DFT results

## NiPt3O8 (P-3m1), (0001) biaxial strain, ε = +2.25%
TASK results
remark: doubtful
CBM effective mass: 3.51 m₀

## Sr2SnO4 (P21/c), +1.6% uniaxial strain along [010]
DFT-PBEsol results
CBM effective mass: 0.38 m₀

## Sb3Ga2P2As3 (Cm)
DFT (r2SCAN) results
remark: doubtful: it relaxed to a cell whose proportions differ from the given one's by over 8%
CBM effective mass: 0.52 m₀

## RbPH (P1), fixed CsPH cell
DFT-PBEsol results
CBM effective mass: 0.52 m₀

## C5H4N2O3Te2 (P-1)
PBEsol+D3 results
remark: doubtful
CBM effective mass: 3.92 m₀

## Ba2GaNbO6 (Fm-3m)
DFT (r2SCAN) results
remark: doubtful
CBM effective mass: 1.72 m₀

## Ga2O3 (gallium oxide) (C2/m)
DFT-PBEsol results
CBM effective mass: 0.23 m₀
observed: Ga2O3 (beta, monoclinic, C2/m): electron mass 0.28 m_e

## C13H10N4O5 (C2), at 0.5 GPa
DFT (LDA) results
remark: doubtful
CBM effective mass: 3.48 m₀

## In4Al2P3As3 (P3m1)
hybrid DFT (HSE06) results
CBM effective mass: 0.09 m₀

## C10H4F2O2Te (Pnma)
rVV10 results
CBM effective mass: 2.36 m₀

## Mg5HgS4Se2 (P3m1), -4.5% biaxial strain in the (11-20) plane, other dimensions held
MGGAC results
CBM effective mass: 0.33 m₀

## KRhSe2 (R-3m), +1% uniaxial strain along [0001]
DFT (r2SCAN) results
CBM effective mass: 0.33 m₀

## Na2AuGaF6 (C2/m), (100) biaxial strain, ε = -1%
hybrid DFT (HSE06) results
CBM effective mass: 0.80 m₀

## C10H6B2F4N4 (C2/m)
r²SCAN+D3(BJ) results
CBM effective mass: 3.48 m₀

## C5H12N2S (P21/c), at 2 GPa
r²SCAN+D4 results
remark: doubtful
CBM effective mass: 3.55 m₀

## MnGeO2 (Cmc21), (010) plane strained biaxially by +2%, remaining dimensions unchanged
r²SCAN+rVV10 results
CBM effective mass: 0.49 m₀

## CN2OSe2 (P212121), at 4 GPa
r²SCAN+D3(BJ) results
CBM effective mass: 0.88 m₀

## CdHgTiSe4 (I-4)
TM results
CBM effective mass: 0.62 m₀

## C14H10B2Cl4O4 (P-1)
vdW-DF3-opt2 results
remark: doubtful
CBM effective mass: 3.16 m₀

## Si6H22N2O6P2 (P21/c)
r²SCAN+rVV10 results
remark: doubtful
CBM effective mass: 2.08 m₀

## LiAlO2 (lithium aluminate) (P63/mmc), at 12 GPa
DFT (r2SCAN) results
CBM effective mass: 0.56 m₀

## KAg2SbCl6 (R3)
WC results
CBM effective mass: 1.04 m₀

## BaPbO2 (P4/mmm)
DFT-PBEsol results
CBM effective mass: 0.16 m₀

## BaRuO4 (I41/amd)
OFR2 results
remark: doubtful
CBM effective mass: 7.08 m₀

## Li2AlGaSe4 (I-4)
DFT (LDA) results
CBM effective mass: 0.24 m₀

## Cu2GeSSe2 (Cmc21)
DFT (r2SCAN) results
CBM effective mass: 0.07 m₀

## KIn3P2Te2 (P-4m2)
DFT-PBEsol results
remark: doubtful: the gap is so narrow that the bands may be inverted
CBM effective mass: 0.10 m₀

## GeBr4 (I-42m), at 1.5 GPa
r²SCAN+D3(BJ)-ATM results
CBM effective mass: 1.04 m₀

## 2H-silver aluminate, +2.25% shear deformation between [0001] and [11-20]
hybrid DFT (HSE06) results
CBM effective mass: 0.51 m₀

## LiFeBr2I2 (C2)
DFT (r2SCAN) results
CBM effective mass: 4.90 m₀

## Al4As3Sb (R3m), -2% axial strain in the [0001] direction
DFT-PBEsol results
CBM effective mass: 0.32 m₀

## TiCl2 (titanium dichloride) (Fmm2)
DFT (LDA) results
remark: doubtful
CBM effective mass: 0.93 m₀